Simulation summary

Task: estimate the GGA-PBE result for a sheet of AgP2BiTe6 (remark: doubtful).
Answer: electron affinity (EA) 4.56 eV

Q: What does r²SCAN give for La4MnO7 (P63mc)?
A: The largest on-site spin moment is 4.380 μ_B.

Task: estimate the rSCAN result for AuCu3-type Sn3Th (Pm-3m).
Answer: E_form -0.42 eV/atom

As measured, NbOCl3 (P-421m) has a volume of 23.43 Å³/atom (diffraction).
Q: What does r2SCAN+D3(BJ) give for NbOCl3 (P-421m)?
A: The V/N is 22.9 Å3/atom.